With DFT-LDA, we obtain for ferrous selenide in P4/nmm, #129 (remark: doubtful) a density of states within about 0.4 eV of the Fermi energy of 0.800 states/eV per atom. Calculations on Bi4Sb2Se3Te6 in Cm, #8 with PET-OMAD-S+D3(BJ) (machine-learned potential) yield a formation energy from the elements of -0.2 eV/atom. With MACE-MPA-0+D3(BJ) (machine-learned potential), we obtain for LiNbO3-type lithium tantalate a volume per atom of 11 Å3/atom. Experimentally, it has a volume of 10.57 Å³/atom (293 K, diffraction). Calculations on a sheet of TiS2 in P-3m1 (1 layer) with PBE+D3(BJ) yield an energy of cleavage of 0.5 J/m^2. With PW91, we obtain for Ga2Al2P3N in I-42m, #121 (remark: doubtful: it includes the strain energy of another functional's geometry) an enthalpy of mixing ΔH_mix from the P-4m2 end members GaAlP2 and GaAlN2 of 133.4 meV per atom. With B3LYP, we obtain for a neutral native nitrogen interstitial (N_i) in ordered Sc0.5Al0.5N in P3m1, #156 (36-atom host supercell) a calculated gap between the highest occupied and lowest unoccupied levels of 2.137 eV, a total magnetic moment per cell of 1 Bohr magnetons and a largest local magnetic moment (spin contribution) of 0.207 Bohr magnetons. Calculations on a 2D sheet of ordered Mo0.25W0.75Te2 with MACE-MPA-0 (machine-learned potential) yield a formation energy from the elements of -0.2 eV/atom. Calculations on Hf4ZnSn in C2/m, #12 with PET-OMat-S (machine-learned potential) yield a volume per atom of 21 Å3/atom. With rev-vdW-DF2, we obtain for a neutral Cl-on-N antisite in ReNCl4 in I4 (24-atom cell, from the pure elements) an energy of formation of -0.8 eV. Calculations on a CaBe2Ge2(100) slab in P4/nmm, #129 (thickness t = 8.1 Å) with PW91 yield an electron work function of 4.0 eV. With DFT (PBE), we obtain for CSi4 in C2/m, #12 a density of states within about 0.4 eV of the Fermi energy of 0.312 states/eV per atom. Calculations on Pd substituting for Ir in fcc Ir in Fm-3m (1 in 27) with DFT (PBE) yield a substitution energy E_sub of 0.5 eV. With HSE06 hybrid DFT, we obtain for the (110) surface of rock-salt YN in Fm-3m (8.6 Å film) an IP of 3.0 eV. Calculations on zinc replacing aluminum (Zn_Al) (12-fold site) in La3Al11 in C2/m, #12 (sublattice concentration 1/22) with PET-OMAD-S (machine-learned potential) yield a substitution energy E_sub of 0.1 eV. With PBE+D3(BJ), we obtain for zinc-blende aluminium phosphide in F-43m, #216 a calculated largest energy gap near the Fermi level of 1.718 eV and a calculated gap between the highest occupied and lowest unoccupied levels of 1.718 eV. Experimentally, it has a band gap of 2.43 eV. With MACE-MPA-0 (machine-learned potential), we obtain for a neutral native potassium interstitial (K_i) in K2MnPI in Ima2, #46 (relative to the pure elements, supercell of 30 atoms) (remark: not the ground state) an energy of formation of 0.2 eV. Calculations on a Cd2ZnS2Se(11-20) slab in P3m1, #156 (thickness t = 8.3 Å) with r2SCAN meta-GGA (remark: doubtful: it includes the strain energy of another functional's geometry) yield a surface energy σ of 0.4 J/m^2. With DFT (PBEsol), we obtain for an iron(110) slab in Fm-3m, #225 (thickness t = 4.8 Å) (remark: doubtful) an electron work function of 4.7 eV. In experiments on Fe (phase not stated), the work function is 4.5 eV (single crystal, (110) face, stepped surface). Calculations on manganese(II) telluride in P63/mmc, #194 with DFT (PBEsol) yield a density of states within about 0.4 eV of the Fermi energy of 1.181 states/eV per atom, a spin polarization around the Fermi energy of -40.42 % and a largest local magnetic moment (spin contribution) of 2.535 Bohr magnetons. In the lab, MnTe (NiAs type, P63/mmc) shows an ordered moment of 5 μB (for Mn). With MACE-MPA-0 (machine-learned potential), we obtain for a neutral Ti-on-Si antisite (site 4 of 4) in TiSiC2 in P3m1 (48-atom cell, from the pure elements) an energy of formation of 0.3 eV. With DFT (PBEsol), we obtain for bismuth replacing silicon (Bi_Si) in β-silicon nitride (sublattice concentration 1/12) a unit cell dimension a of 7.763 Å, a c of 2.978 Å, a mean distance between the dopant and its 4 nearest neighbours of 2.116 Å and a volumetric strain based on volume per atom of 5.794 %. With DFT (PBE), we obtain for HfTiO4 in P2/c a mean clamped-ion dielectric constant of 5.220 and a static refractive index n(0) averaged over directions of 2.285. Measurements on HfTiO4 (orthorhombic, Pbcn) find a refractive index of 2.08 (film, at 550 nm, as deposited, XPS Hf:Ti 0.48:0.52). Calculations on ScBC in P63/mmc with DFT (PBEsol) yield a density of states within about 0.4 eV of the Fermi energy of 0.139 states/eV per atom. Calculations on carbon replacing nitrogen (C_N) in aluminum nitride (6.25% C substitution) with DFT-LDA yield a total magnetic moment per cell of 1 Bohr magnetons and a largest local magnetic moment (spin contribution) of 0.329 Bohr magnetons. With GFN1-xTB (tight binding), we obtain for Ga10AlInP10As2 in P1 a bulk modulus K of 59 GPa. With optB88-vdW, we obtain for Sn substituting for Ti in 1T-TiSe2 in P-3m1 (1 in 9) (remark: doubtful: it includes the strain energy of another functional's geometry) a substitution energy E_sub of 3.2 eV. With DFT-LDA, we obtain for a neutral native antimony interstitial (Sb_i) in MnSb2Se4 in P-1, #2 (28-atom host supercell) (remark: not the ground state; doubtful: the cell, or its vacuum, may be too small for this result) a density of states within about 0.4 eV of the Fermi energy of 0.167 states/eV per atom and a spin polarization around the Fermi energy of 64.45 %. With WC, we obtain for a 2D sheet of 3R-tantalum(IV) sulfide (N = 2 layers) an electron work function of 6.0 eV. As measured, TaS2 (P63/mmc) has a work function of 5.6 eV. Calculations on a VNbO4(110) slab in I41md, #109 (thickness t = 4.7 Å) with DFT (PBEsol) yield an electron affinity of 5.0 eV. With SCAN, we obtain for an ordered YSc0.5In0.5N2(110) slab in P4mm, #99 (thickness t = 9.5 Å) (remark: doubtful: it includes the strain energy of another functional's geometry) a surface energy σ of 1.0 J/m^2. Calculations on the neutral tin vacancy (V_Sn) in SnGe6C in P3m1, #156 (32-atom host supercell) with GFN1-xTB (tight binding) yield a density of states within about 0.4 eV of the Fermi energy of 0.281 states/eV per atom. With DFT (PBE), we obtain for Sc3In2GaN6 in P2/m, #10 a calculated energy band gap of 1.4 eV.